Relaxed structures from a DFT study of interstitial N in Bi2Te3 (R-3m)

They can include metastable forms and reference structures, such as a clean host or a free molecule. Learned potentials proposed many of the starting structures, and made any amorphous part.

A periodic cell (Bi38NTe57, atomic moments summing to 0.7 μB), relaxed in r2SCAN+rVV10:
96
Lattice="-4.3949 10.1496 -10.4599 -15.3822 3.8061 0 -4.3949 12.687 10.4599" pbc="T T T"
Bi -8.726 12.704 -8.461
Bi -17.575 12.676 -8.43
Bi -13.191 12.694 -8.436
Te -10.929 11.427 -6.764
Te -6.541 11.417 -6.756
Te -4.394 7.596 -6.721
Te -15.369 11.406 -6.7
Te -17.579 15.216 -6.716
Te -13.212 15.223 -6.711
Te -8.852 15.175 -6.66
Te -12.804 9.964 -4.31
Te -10.905 6.262 -3.797
Te -8.658 10.137 -3.797
Te -4.424 10.163 -3.764
Te -6.621 13.939 -3.753
Te -13.2 17.744 -3.761
Te -8.832 17.734 -3.761
Te -17.602 17.768 -3.755
Te -6.586 6.337 -3.742
Te -17.616 10.168 -3.749
Te -11.109 13.823 -3.715
Te -15.443 13.974 -3.744
N -13.923 10.59 -2.783
Bi -10.877 8.834 -2.258
Bi -17.646 12.71 -2.072
Bi -15.413 16.5 -2.051
Bi -6.616 16.486 -2.061
Bi -13.163 20.301 -2.058
Bi -8.789 20.297 -2.067
Bi -8.75 5.036 -2.011
Bi -13.187 5.123 -2.047
Bi -4.396 5.081 -2.043
Bi -6.559 8.859 -1.988
Bi -8.846 12.669 -2.038
Bi -11.034 16.421 -2.05
Bi -19.803 16.505 -2.027
Bi -17.582 20.307 -2.043
Bi -15.375 9.113 -1.915
Bi -13.406 12.587 -1.905
Te -10.982 3.8 0.005
Te -6.57 3.787 0.011
Te -2.181 3.836 0.023
Te -8.783 7.597 -0.008
Te -4.387 7.594 0.042
Te -13.148 7.654 -0.036
Te -11.026 11.379 -0.024
Te -6.603 11.412 0.007
Te -17.595 15.211 0.003
Te -13.233 15.233 0.04
Te -8.805 15.198 -0.02
Te -19.787 19.033 -0.014
Te -15.373 19.038 -0.023
Te -10.983 18.993 -0.034
Te -21.976 22.829 -0.008
Te -17.57 22.842 -0.011
Te -13.134 22.848 -0.036
Te -15.507 11.466 0.145
Bi -11.009 6.344 2.031
Bi -6.632 6.348 2.027
Bi -15.331 6.361 1.979
Bi -4.428 10.147 2.046
Bi -8.829 10.152 2.018
Bi -11.007 13.916 1.986
Bi -6.602 13.948 2.036
Bi -17.586 17.725 1.973
Bi -8.798 17.744 2.03
Bi -13.169 17.759 2.018
Bi -19.782 21.572 2.021
Bi -15.345 21.57 1.972
Bi -10.969 21.562 2.011
Bi -13.214 10.152 2.054
Bi -15.414 13.991 2.127
Bi -17.648 10.13 2.158
Te -6.634 8.882 3.746
Te -8.805 12.684 3.74
Te -19.773 16.514 3.743
Te -10.99 16.47 3.726
Te -6.588 16.492 3.747
Te -17.55 20.263 3.686
Te -13.162 20.321 3.726
Te -15.387 8.852 3.777
Te -11.003 8.879 3.752
Te -17.626 12.701 3.816
Te -13.188 12.695 3.772
Te -15.389 16.541 3.765
Te -15.395 11.415 6.697
Te -10.98 11.417 6.699
Te -6.576 11.448 6.691
Te -17.575 15.242 6.703
Te -13.171 15.205 6.71
Te -8.771 15.239 6.694
Te -19.712 19.176 6.722
Bi -10.964 13.949 8.418
Bi -15.39 13.955 8.418
Bi -6.528 14.022 8.386
Te -19.741 16.497 10.425

A periodic cell (Bi20NTe30, charge -1), relaxed in r2SCAN+rVV10:
51
Lattice="-10.9873 3.8061 0 -2.1975 6.3435 -10.4599 -2.1975 -8.8809 -10.4599" pbc="T T T"
Bi -8.806 0.012 -18.909
Bi -13.261 -0.051 -18.838
Te -6.656 -1.307 -17.128
Te -10.97 -1.21 -17.076
Te -13.247 2.501 -17.136
Te -8.792 -2.491 -14.277
Te -4.435 -2.498 -14.333
Te -11.004 1.322 -14.288
Te -6.65 1.353 -14.287
Te -13.194 5.115 -14.297
Te -8.783 5.096 -14.255
Te -13.167 -2.523 -14.246
Bi -13.235 0.028 -12.577
Bi -4.447 0.02 -12.586
Bi -10.987 -3.815 -12.532
Bi -6.63 -3.806 -12.542
Bi -8.833 0.056 -12.495
Bi -11.01 3.833 -12.54
Bi -6.605 3.796 -12.482
Bi -13.162 7.59 -12.48
Te -11.061 -1.355 -10.597
Te -2.291 -1.323 -10.615
Te -8.806 -5.07 -10.459
Te -4.411 -5.067 -10.491
Te -6.638 -1.256 -10.487
Te -8.856 2.531 -10.465
Te -4.383 2.491 -10.467
Te -2.198 6.302 -10.466
Te -10.983 6.289 -10.424
Te -6.601 6.331 -10.421
Bi -11.172 1.188 -8.554
Bi -2.271 -6.399 -8.418
Bi -4.464 -2.573 -8.429
Bi -8.858 -2.518 -8.443
Bi -2.092 0.941 -8.37
Bi -6.629 1.258 -8.423
Bi -4.389 5.022 -8.378
Bi -8.795 5.125 -8.166
N -11.785 3.083 -7.656
Te -2.297 -3.912 -6.702
Te -6.676 -3.813 -6.697
Te -4.477 -0.075 -6.675
Te -8.914 0.028 -6.719
Te -2.256 3.759 -6.666
Te -6.566 3.737 -6.605
Te -10.9 4.166 -6.163
Te -2.172 -1.244 -3.783
Te -8.741 2.483 -3.8
Te -4.388 2.538 -3.783
Bi -6.612 1.234 -2.021
Bi -2.245 1.216 -2.019

A periodic cell (Bi20NTe30, charge -1), relaxed in r2SCAN+rVV10 with forces of up to 0.26 eV/Å left:
51
Lattice="-10.9873 3.8061 0 -2.1975 6.3435 -10.4599 -2.1975 -8.8809 -10.4599" pbc="T T T"
Bi -13.235 0.024 -18.875
Bi -8.85 -0.036 -18.872
Te -6.668 -1.368 -17.15
Te -13.302 2.583 -17.163
Te -11.045 -1.277 -17.133
Te -8.883 2.482 -17.136
Te -13.18 -2.489 -14.284
Te -4.387 -2.476 -14.3
Te -8.835 -2.44 -14.278
Te -10.97 1.316 -14.258
Te -6.531 1.317 -14.25
Te -13.082 5.053 -14.224
Te -8.743 5.08 -14.23
Bi -6.63 -3.768 -12.587
Bi -11.013 -3.742 -12.474
Bi -13.194 0.031 -12.548
Bi -8.787 0.017 -12.489
Bi -4.348 -0.001 -12.483
Bi -10.971 3.777 -12.458
Bi -6.596 3.762 -12.467
Bi -13.145 7.622 -12.484
Te -4.477 -5.118 -10.615
Te -8.814 -5.052 -10.477
Te -6.578 -1.299 -10.49
Te -11.036 -1.24 -10.463
Te -6.576 6.348 -10.467
Te -13.149 2.485 -10.422
Te -8.742 2.529 -10.402
Te -4.352 2.497 -10.445
Te -10.962 6.352 -10.424
Bi -2.396 -6.35 -8.517
Bi -4.34 -2.864 -8.431
Bi -8.836 -2.547 -8.418
Bi -6.551 1.205 -8.362
Bi -2.222 1.198 -8.375
Bi -4.433 5.014 -8.387
Bi -8.771 5.072 -8.415
Bi -10.953 1.299 -8.176
N -3.124 -4.514 -7.524
Te -4.397 -0.133 -6.684
Te -2.23 3.754 -6.653
Te -8.725 -0.067 -6.596
Te -6.614 3.747 -6.635
Te -10.933 3.838 -6.597
Te -2.02 -3.467 -6.145
Te -4.4 2.562 -3.857
Te -2.131 -1.245 -3.766
Te -8.756 2.594 -3.78
Bi -6.588 1.266 -2.061
Bi -2.212 1.28 -2.098
Te -0.044 -0.047 -0.075

A periodic cell (Bi20NTe30, atomic moments summing to 0.7 μB), relaxed in r2SCAN+rVV10 with forces of up to 0.16 eV/Å left:
51
Lattice="-10.9873 3.8061 0 -2.1975 6.3435 -10.4599 -2.1975 -8.8809 -10.4599" pbc="T T T"
Bi -8.997 0.06 -19.046
Bi -13.264 -0.04 -18.909
Te -11.066 -1.322 -17.183
Te -6.738 -1.214 -17.196
Te -13.295 2.476 -17.176
Te -8.578 2.795 -16.59
Te -13.233 -2.457 -14.342
Te -8.8 -2.47 -14.328
Te -4.405 -2.471 -14.299
Te -10.94 1.303 -14.26
Te -8.727 5.083 -14.266
Te -6.502 1.253 -14.212
Te -13.145 5.063 -14.23
Bi -11.049 -3.773 -12.646
Bi -6.614 -3.771 -12.585
Bi -13.217 0.014 -12.565
Bi -8.761 -0.018 -12.48
Bi -10.986 3.754 -12.48
Bi -6.545 3.817 -12.504
Bi -13.181 7.619 -12.54
Bi -4.354 -0.026 -12.448
Te -8.89 -5.124 -10.643
Te -4.458 -5.047 -10.499
Te -11.023 -1.3 -10.544
Te -8.745 2.5 -10.455
Te -4.384 2.534 -10.452
Te -10.974 6.341 -10.5
Te -6.64 6.351 -10.531
Te -6.574 -1.332 -10.434
Te -13.13 2.494 -10.423
Bi -8.838 -2.807 -8.543
Bi -2.27 -6.364 -8.443
Bi -10.909 1.169 -8.387
Bi -6.592 1.199 -8.4
Bi -2.162 1.264 -8.435
Bi -8.815 5.04 -8.414
Bi -4.451 5.107 -8.428
Bi -4.315 -2.513 -8.197
N -7.475 -4.34 -7.605
Te -8.739 -0.221 -6.683
Te -10.99 3.722 -6.682
Te -6.632 3.75 -6.678
Te -2.264 3.792 -6.698
Te -2.119 -3.884 -6.616
Te -4.331 0.027 -6.626
Te -8.806 2.546 -3.89
Te -4.404 2.595 -3.865
Te -2.17 -1.222 -3.807
Bi -6.615 1.283 -2.136
Bi -2.23 1.337 -2.063
Te -0.044 0.026 -0.052

A periodic cell (Bi20NTe30, atomic moments summing to 0.6 μB), relaxed in r2SCAN+rVV10 with forces of up to 0.28 eV/Å left:
51
Lattice="-10.9873 3.8061 0 -2.1975 6.3435 -10.4599 -2.1975 -8.8809 -10.4599" pbc="T T T"
Bi -8.759 -0.059 -18.795
Bi -13.164 -0.002 -18.797
Te -10.998 -1.321 -17.075
Te -13.178 2.517 -17.085
Te -8.827 2.488 -17.097
Te -6.581 -1.306 -17.036
Te -4.388 -2.642 -14.349
Te -6.608 1.322 -14.325
Te -13.172 5.095 -14.259
Te -13.119 -2.516 -14.19
Te -8.756 -2.484 -14.216
Te -10.984 1.313 -14.227
Bi -4.43 -0.127 -12.643
Bi -6.738 3.898 -12.645
Bi -13.061 7.735 -12.611
Bi -6.579 -3.796 -12.482
Bi -13.188 0.015 -12.472
Bi -8.787 0.03 -12.504
Bi -11.039 3.818 -12.465
Bi -10.951 -3.78 -12.425
Te -4.42 2.545 -11.026
Te -2.276 -1.207 -10.451
Te -8.742 2.57 -10.454
Te -8.775 -5.106 -10.396
Te -4.394 -5.079 -10.413
Te -10.985 -1.244 -10.449
Te -6.572 -1.236 -10.438
Te -11.063 6.346 -10.405
Te -6.559 6.289 -10.428
Te -2.194 6.297 -10.44
N -4.36 2.532 -8.994
Bi -4.41 -2.572 -8.389
Bi -8.773 -2.496 -8.386
Bi -10.997 1.305 -8.413
Bi -8.827 5.068 -8.412
Bi -2.215 -6.383 -8.348
Bi -6.403 1.363 -8.295
Bi -4.346 4.855 -8.26
Bi -2.361 1.354 -8.235
Te -2.192 -3.846 -6.659
Te -8.827 0.008 -6.704
Te -10.998 3.766 -6.621
Te -6.653 3.837 -6.555
Te -4.436 -0.11 -6.502
Te -2.17 3.776 -6.446
Te -6.737 -1.158 -3.834
Te -2.161 -1.194 -3.837
Te -8.626 2.65 -3.795
Te -4.395 2.55 -3.736
Bi -2.179 1.26 -2.02
Bi -6.583 1.28 -1.938

A periodic cell (Bi20NTe30, charge +2, atomic moments summing to 0.6 μB), relaxed in r2SCAN+rVV10 with forces of up to 0.20 eV/Å left:
51
Lattice="-10.9873 3.8061 0 -2.1975 6.3435 -10.4599 -2.1975 -8.8809 -10.4599" pbc="T T T"
Bi -8.811 -0.047 -18.85
Bi -13.167 0.007 -18.832
Te -11.023 -1.319 -17.091
Te -6.611 -1.34 -17.116
Te -13.188 2.484 -17.091
Te -8.811 2.477 -17.134
Te -13.148 -2.496 -14.265
Te -8.737 -2.483 -14.28
Te -4.368 -2.481 -14.303
Te -10.946 1.298 -14.343
Te -6.558 1.349 -14.312
Te -13.152 5.154 -14.314
Bi -13.153 0.037 -12.575
Bi -8.784 0.043 -12.556
Bi -4.371 0.055 -12.588
Bi -11.053 3.792 -12.629
Bi -10.94 -3.775 -12.547
Bi -6.578 -3.657 -12.477
Bi -6.664 3.842 -12.54
Bi -13.057 7.609 -12.431
Te -11.027 6.358 -10.553
Te -8.766 -5.081 -10.483
Te -10.979 -1.265 -10.485
Te -6.566 -1.302 -10.53
Te -13.178 2.532 -10.505
Te -8.797 2.532 -10.466
Te -4.423 2.534 -10.51
Te -6.608 6.349 -10.462
Te -4.379 -5.034 -10.418
Bi -4.419 -2.659 -8.473
Bi -2.225 1.249 -8.452
Bi -2.175 -6.366 -8.364
Bi -8.801 -2.58 -8.433
Bi -11.027 1.237 -8.437
Bi -6.705 1.341 -8.429
Bi -4.378 5.073 -8.445
Bi -8.774 5.054 -8.322
Te -2.238 -3.869 -6.673
Te -4.433 -0.09 -6.674
Te -8.83 -0.046 -6.687
Te -11.055 3.745 -6.692
Te -2.22 3.746 -6.711
Te -6.615 3.77 -6.65
N -3.436 0.66 -4.9
Te -6.612 -1.213 -3.852
Te -2.403 -0.925 -3.908
Te -4.227 2.408 -3.891
Te -8.751 2.587 -3.827
Bi -6.556 1.275 -2.112
Bi -2.116 1.39 -1.91
Te -10.965 3.794 -0.016

A periodic cell (Bi20NTe30, charge +4, net moment 1 μB), relaxed in HSE06 with forces of up to 0.18 eV/Å left:
51
Lattice="-10.9873 3.8061 0 -2.1975 6.3435 -10.4599 -2.1975 -8.8809 -10.4599" pbc="T T T"
Bi -8.844 -0.109 -18.902
Bi -13.124 -0.039 -18.903
Te -6.627 -1.357 -17.18
Te -13.26 2.442 -17.197
Te -11.001 -1.331 -17.135
Te -8.814 -2.521 -14.376
Te -10.994 1.291 -14.363
Te -13.165 -2.49 -14.344
Te -4.384 -2.491 -14.313
Te -13.163 5.045 -14.258
Te -6.625 1.242 -14.203
Te -8.802 5.027 -14.197
Bi -8.935 -0.055 -12.686
Bi -10.987 -3.785 -12.558
Bi -6.639 -3.756 -12.649
Bi -13.186 0.043 -12.596
Bi -4.41 -0.029 -12.505
Bi -11.006 3.733 -12.55
Bi -6.659 3.701 -12.456
Bi -13.045 7.422 -12.522
Te -4.429 -5.238 -10.676
Te -8.796 -5.084 -10.527
Te -2.26 -1.37 -10.461
Te -11.027 -1.311 -10.507
Te -6.638 -1.34 -10.503
Te -10.969 6.301 -10.521
Te -6.556 6.294 -10.523
Te -2.214 6.347 -10.455
Te -8.767 2.429 -10.354
Te -4.377 2.48 -10.449
Bi -4.707 -2.785 -8.84
Bi -2.209 -6.649 -8.613
Bi -8.901 -2.597 -8.456
Bi -2.092 1.331 -8.441
Bi -10.886 1.384 -8.391
Bi -4.401 5.018 -8.414
Bi -8.659 5.086 -8.411
Bi -6.563 1.273 -8.329
N -3.856 -1.683 -6.971
Te -6.668 -3.923 -6.788
Te -8.799 -0.071 -6.696
Te -6.601 3.744 -6.662
Te -10.889 3.834 -6.717
Te -2.17 3.771 -6.719
Te -4.21 0.216 -6.313
Te -2.49 -2.846 -6.083
Te -4.394 2.559 -3.912
Te -2.198 -1.347 -3.807
Te -8.776 2.51 -3.789
Bi -2.218 1.464 -2.188
Bi -6.569 1.25 -2.094

A periodic cell (Bi20NTe30, charge +3), relaxed in HSE06 with forces of up to 0.19 eV/Å left:
51
Lattice="-10.9873 3.8061 0 -2.1975 6.3435 -10.4599 -2.1975 -8.8809 -10.4599" pbc="T T T"
Bi -13.142 -0.056 -18.912
Bi -8.862 -0.119 -18.925
Te -6.637 -1.356 -17.186
Te -11 -1.334 -17.156
Te -13.271 2.442 -17.2
Te -8.813 -2.504 -14.366
Te -13.156 -2.472 -14.336
Te -4.38 -2.484 -14.305
Te -10.982 1.302 -14.331
Te -13.147 5.04 -14.256
Te -6.614 1.257 -14.209
Te -8.776 5.051 -14.213
Bi -6.643 -3.777 -12.653
Bi -8.918 -0.036 -12.655
Bi -10.993 -3.758 -12.553
Bi -13.186 0.056 -12.566
Bi -13.051 7.431 -12.553
Bi -4.406 -0.035 -12.497
Bi -10.978 3.75 -12.532
Bi -6.669 3.687 -12.449
Te -4.419 -5.248 -10.698
Te -2.206 -8.866 -10.456
Te -8.793 -5.072 -10.527
Te -2.255 -1.358 -10.458
Te -11.032 -1.291 -10.508
Te -6.63 -1.338 -10.503
Te -10.944 6.325 -10.537
Te -6.521 6.321 -10.542
Te -8.763 2.442 -10.375
Te -4.363 2.483 -10.443
Bi -4.718 -2.801 -8.8
Bi -2.222 -6.644 -8.61
Bi -8.913 -2.603 -8.455
Bi -2.135 1.322 -8.385
Bi -4.413 5.017 -8.426
Bi -8.679 5.079 -8.439
Bi -6.567 1.254 -8.332
Bi -10.936 1.413 -8.288
N -3.94 -1.785 -6.918
Te -6.695 -3.941 -6.801
Te -8.805 -0.072 -6.677
Te -6.599 3.737 -6.678
Te -2.182 3.79 -6.7
Te -10.85 3.889 -6.678
Te -4.185 0.172 -6.384
Te -2.442 -2.877 -6.164
Te -2.179 -1.382 -3.859
Te -4.383 2.554 -3.922
Te -8.765 2.528 -3.793
Bi -2.223 1.429 -2.2
Bi -6.577 1.241 -2.091

A periodic cell (Bi20NTe30, charge +2, net moment 1 μB), relaxed in HSE06 with forces of up to 0.29 eV/Å left:
51
Lattice="-10.9873 3.8061 0 -2.1975 6.3435 -10.4599 -2.1975 -8.8809 -10.4599" pbc="T T T"
Bi -8.866 -0.097 -18.906
Bi -13.151 -0.043 -18.902
Te -11.013 -1.341 -17.158
Te -6.636 -1.339 -17.194
Te -13.283 2.48 -17.218
Te -13.17 -2.496 -14.314
Te -8.801 -2.488 -14.348
Te -4.394 -2.479 -14.291
Te -10.995 1.324 -14.312
Te -6.592 1.306 -14.229
Te -13.163 5.086 -14.238
Te -8.776 5.063 -14.184
Bi -10.985 -3.757 -12.566
Bi -6.632 -3.794 -12.63
Bi -13.202 0.029 -12.568
Bi -8.872 -0.007 -12.637
Bi -13.153 7.522 -12.582
Bi -4.426 -0.01 -12.509
Bi -10.994 3.766 -12.511
Bi -6.596 3.761 -12.463
Te -4.453 -5.211 -10.667
Te -8.798 -5.069 -10.517
Te -11.029 -1.264 -10.514
Te -6.661 -1.287 -10.526
Te -10.942 6.328 -10.493
Te -6.552 6.318 -10.513
Te -2.203 -8.843 -10.445
Te -2.257 -1.322 -10.447
Te -8.706 2.461 -10.403
Te -4.361 2.495 -10.434
Bi -4.681 -2.806 -8.789
Bi -2.258 -6.572 -8.618
Bi -8.892 -2.588 -8.458
Bi -8.726 5.046 -8.456
Bi -10.982 1.338 -8.35
Bi -2.083 1.306 -8.38
Bi -4.415 5.013 -8.419
Bi -6.56 1.228 -8.318
N -3.881 -1.83 -6.913
Te -6.701 -3.923 -6.791
Te -8.824 -0.077 -6.683
Te -6.593 3.731 -6.676
Te -10.887 3.808 -6.675
Te -2.184 3.789 -6.693
Te -2.433 -3.194 -6.489
Te -4.077 0.119 -6.318
Te -4.385 2.525 -3.894
Te -2.155 -1.277 -3.8
Te -8.777 2.548 -3.791
Bi -2.215 1.276 -2.18
Bi -6.591 1.253 -2.089

A periodic cell (Bi20NTe30, charge +1), relaxed in HSE06 with forces of up to 0.26 eV/Å left:
51
Lattice="-10.9873 3.8061 0 -2.1975 6.3435 -10.4599 -2.1975 -8.8809 -10.4599" pbc="T T T"
Bi -8.871 -0.091 -18.922
Bi -13.161 -0.047 -18.905
Te -11.016 -1.341 -17.172
Te -6.642 -1.326 -17.208
Te -13.292 2.501 -17.243
Te -13.167 -2.489 -14.326
Te -8.802 -2.476 -14.343
Te -4.404 -2.477 -14.294
Te -10.997 1.333 -14.295
Te -6.578 1.321 -14.256
Te -13.146 5.078 -14.227
Te -8.739 5.073 -14.178
Bi -6.629 -3.793 -12.61
Bi -10.997 -3.749 -12.585
Bi -13.213 0.041 -12.555
Bi -8.842 0.019 -12.641
Bi -13.167 7.521 -12.568
Bi -4.418 -0.016 -12.524
Bi -10.968 3.762 -12.49
Bi -6.573 3.763 -12.451
Te -4.473 -5.214 -10.697
Te -2.211 -8.84 -10.453
Te -8.808 -5.065 -10.515
Te -11.034 -1.255 -10.526
Te -6.648 -1.269 -10.522
Te -2.244 -1.319 -10.493
Te -10.976 6.301 -10.454
Te -6.552 6.314 -10.505
Te -8.693 2.46 -10.41
Te -4.354 2.495 -10.421
Bi -4.612 -2.797 -8.775
Bi -2.282 -6.543 -8.644
Bi -8.884 -2.577 -8.471
Bi -8.771 5.012 -8.462
Bi -11.025 1.295 -8.363
Bi -4.431 5.006 -8.424
Bi -6.54 1.2 -8.288
Bi -2.162 1.289 -8.258
N -3.68 -1.721 -7.076
Te -6.7 -3.902 -6.814
Te -8.843 -0.08 -6.69
Te -6.604 3.722 -6.677
Te -2.188 3.809 -6.67
Te -2.461 -3.266 -6.564
Te -10.91 3.777 -6.648
Te -4.12 0.08 -6.198
Te -4.404 2.533 -3.869
Te -2.138 -1.291 -3.798
Te -8.773 2.543 -3.781
Bi -2.209 1.255 -2.185
Bi -6.608 1.242 -2.057

A periodic cell (Bi20NTe30, net moment 1 μB), relaxed in HSE06 with forces of up to 0.15 eV/Å left:
51
Lattice="-10.9873 3.8061 0 -2.1975 6.3435 -10.4599 -2.1975 -8.8809 -10.4599" pbc="T T T"
Te -4.394 -2.559 -20.866
Bi -13.167 -0.01 -18.862
Bi -8.824 0.008 -18.912
Te -6.625 -1.279 -17.211
Te -13.222 2.497 -17.155
Te -10.963 -1.315 -17.113
Te -8.588 -2.91 -14.754
Te -4.351 -2.474 -14.292
Te -13.208 -2.44 -14.208
Te -6.664 1.246 -14.186
Te -11.008 1.367 -14.195
Te -13.187 5.146 -14.239
Te -8.788 5.137 -14.219
N -9.519 -2.056 -13.235
Bi -6.553 -3.888 -12.718
Bi -4.432 0.026 -12.515
Bi -13.229 0.083 -12.521
Bi -6.627 3.799 -12.518
Bi -11.02 3.855 -12.515
Bi -13.146 7.674 -12.532
Bi -10.996 -3.502 -12.381
Bi -8.964 -0.049 -12.364
Te -4.41 -5.084 -10.477
Te -8.79 -5.034 -10.477
Te -6.616 -1.304 -10.492
Te -4.387 2.529 -10.473
Te -6.602 6.33 -10.455
Te -2.209 -1.238 -10.436
Te -8.811 2.554 -10.425
Te -10.978 6.361 -10.445
Te -11.063 -1.125 -10.322
Bi -6.61 1.178 -8.498
Bi -4.395 5.032 -8.457
Bi -2.23 -6.337 -8.382
Bi -4.414 -2.556 -8.421
Bi -8.813 -2.538 -8.376
Bi -2.207 1.268 -8.386
Bi -8.787 5.062 -8.378
Bi -11.02 1.344 -8.295
Te -6.626 -3.839 -6.693
Te -2.264 -3.841 -6.656
Te -4.432 -0.055 -6.706
Te -8.812 -0.019 -6.667
Te -6.605 3.695 -6.741
Te -2.221 3.785 -6.684
Te -11.018 3.843 -6.603
Te -2.182 -1.24 -3.763
Te -4.315 2.48 -3.808
Te -8.738 2.715 -3.721
Bi -6.615 1.32 -2.031
Bi -2.171 1.253 -2.014

A periodic cell (Bi20NTe30, charge -1), relaxed in HSE06 with forces of up to 0.16 eV/Å left:
51
Lattice="-10.9873 3.8061 0 -2.1975 6.3435 -10.4599 -2.1975 -8.8809 -10.4599" pbc="T T T"
Te -4.343 -2.494 -20.316
Bi -8.756 -0.027 -18.845
Bi -13.048 -0.075 -18.725
Te -10.85 -1.384 -17.052
Te -6.592 -1.283 -17.095
Te -13.18 2.492 -17.051
Te -13.131 -2.434 -14.34
Te -13.209 5.085 -14.286
Te -4.393 -2.503 -14.183
Te -10.955 1.307 -14.201
Te -6.607 1.286 -14.208
Te -8.787 5.123 -14.232
Te -8.767 -2.544 -14.101
Bi -11.235 -3.983 -12.56
Bi -13.215 7.829 -12.611
Bi -6.605 -3.834 -12.469
Bi -8.819 -0.053 -12.465
Bi -13.178 0.022 -12.473
Bi -4.381 0.035 -12.516
Bi -6.618 3.805 -12.526
Bi -11.029 3.866 -12.529
Te -2.205 -1.264 -10.456
Te -8.812 2.569 -10.471
Te -6.531 6.342 -10.464
Te -11.031 6.406 -10.463
Te -8.809 -5.125 -10.407
Te -4.328 -5.119 -10.405
Te -11.007 -1.294 -10.416
Te -6.594 -1.29 -10.415
Te -4.401 2.593 -10.446
Bi -8.789 5.067 -8.46
Bi -8.799 -2.566 -8.381
Bi -4.399 -2.551 -8.4
Bi -11.003 1.256 -8.394
Bi -6.61 1.265 -8.448
Bi -2.205 1.291 -8.402
Bi -4.474 5.013 -8.307
Bi -2.193 -6.2 -8.237
Te -6.6 -3.852 -6.667
Te -8.818 -0.048 -6.69
Te -4.447 -0.006 -6.701
Te -6.736 3.719 -6.702
Te -11.003 3.804 -6.7
Te -2.231 3.741 -6.612
Te -2.211 -3.686 -6.542
Te -2.237 -1.254 -3.938
Te -8.728 2.48 -3.861
Te -4.385 2.594 -3.767
Bi -1.986 1.135 -2.148
Bi -6.536 1.294 -2.035
N -11.026 3.778 -1.45

A periodic cell (Bi20NTe30, charge -3), relaxed in HSE06 with forces of up to 0.14 eV/Å left:
51
Lattice="-10.9873 3.8061 0 -2.1975 6.3435 -10.4599 -2.1975 -8.8809 -10.4599" pbc="T T T"
Bi -13.208 -0.083 -18.87
Bi -8.742 0.099 -18.903
Te -6.641 -1.359 -17.204
Te -10.96 -1.258 -17.184
Te -13.181 2.454 -17.202
Te -13.139 -2.534 -14.297
Te -4.41 -2.488 -14.32
Te -10.969 1.3 -14.301
Te -6.674 1.325 -14.269
Te -13.167 5.109 -14.319
Te -8.765 -2.489 -14.225
Te -8.752 5.119 -14.216
Bi -13.167 0.047 -12.602
Bi -4.414 0.01 -12.603
Bi -10.984 3.818 -12.585
Bi -6.57 -3.796 -12.501
Bi -10.984 -3.733 -12.49
Bi -8.788 0.025 -12.474
Bi -6.59 3.802 -12.453
Bi -13.205 7.597 -12.534
Te -13.235 2.534 -10.776
Te -8.782 -5.057 -10.488
Te -4.364 -5.043 -10.493
Te -11.047 -1.235 -10.502
Te -6.595 -1.215 -10.506
Te -4.389 2.49 -10.49
Te -8.887 2.591 -10.524
Te -10.994 6.308 -10.484
Te -6.515 6.361 -10.501
Te -13.168 10.061 -10.539
Bi -2.2 -6.48 -8.467
Bi -6.747 1.267 -8.457
Bi -8.757 -2.501 -8.393
Bi -4.349 4.968 -8.428
Bi -8.715 5.133 -8.431
Bi -4.003 -2.288 -8.195
Bi -11.372 1.468 -8.156
Bi -2.183 0.811 -8.089
N -2.193 -1.288 -7.484
Te -6.646 -3.831 -6.707
Te -8.827 -0.06 -6.67
Te -6.602 3.777 -6.717
Te -2.247 -4.228 -6.615
Te -4.732 0.193 -6.566
Te -2.195 3.827 -6.626
Te -10.662 3.929 -6.52
Te -2.183 -1.23 -3.772
Te -4.368 2.6 -3.752
Te -8.73 2.554 -3.732
Bi -2.172 1.313 -2.058
Bi -6.618 1.248 -1.978

A periodic cell (Bi20NTe30, charge +5), relaxed in HSE06:
51
Lattice="-10.9873 3.8061 0 -2.1975 6.3435 -10.4599 -2.1975 -8.8809 -10.4599" pbc="T T T"
N -14.944 1.5 -20
Bi -8.774 -0.039 -18.931
Bi -13.232 0.142 -18.932
Te -10.99 -1.209 -17.173
Te -6.599 -1.38 -17.076
Te -13.061 2.542 -17.042
Te -13.123 4.97 -14.418
Te -4.364 -2.528 -14.308
Te -13.023 -2.343 -14.328
Te -6.649 1.193 -14.285
Te -8.777 -2.485 -14.162
Te -10.877 1.37 -14.23
Bi -13.302 7.405 -12.917
Bi -6.689 3.69 -12.68
Bi -4.418 -0.067 -12.608
Bi -13.106 0.097 -12.575
Bi -6.561 -3.725 -12.459
Bi -10.889 -3.626 -12.47
Bi -8.826 0.055 -12.454
Bi -10.944 3.835 -12.515
Te -4.284 2.591 -10.708
Te -4.278 -5.208 -10.591
Te -6.497 6.375 -10.556
Te -8.737 -5.091 -10.488
Te -10.995 -1.308 -10.479
Te -13.154 2.603 -10.47
Te -8.765 2.599 -10.51
Te -6.487 -1.22 -10.432
Te -10.952 6.484 -10.445
Te -3.325 5.63 -10.242
Bi -2.202 1.294 -8.57
Bi -2.044 -6.801 -8.448
Bi -8.739 -2.602 -8.424
Bi -10.955 1.426 -8.387
Bi -8.882 5.231 -8.426
Bi -4.419 -2.392 -8.321
Bi -6.723 1.219 -8.343
Bi -4.617 4.829 -7.699
Te -11.036 3.913 -6.768
Te -6.55 -3.842 -6.708
Te -8.81 -0.082 -6.705
Te -4.435 0.047 -6.708
Te -2.125 3.76 -6.625
Te -2.157 -3.498 -6.363
Te -7.126 3.491 -6.246
Te -2.246 -1.665 -4.333
Te -8.65 2.617 -3.964
Te -6.577 -1.229 -3.876
Te -4.319 2.685 -3.837
Bi -2.137 1.641 -2.199
Bi -6.447 1.244 -2.134
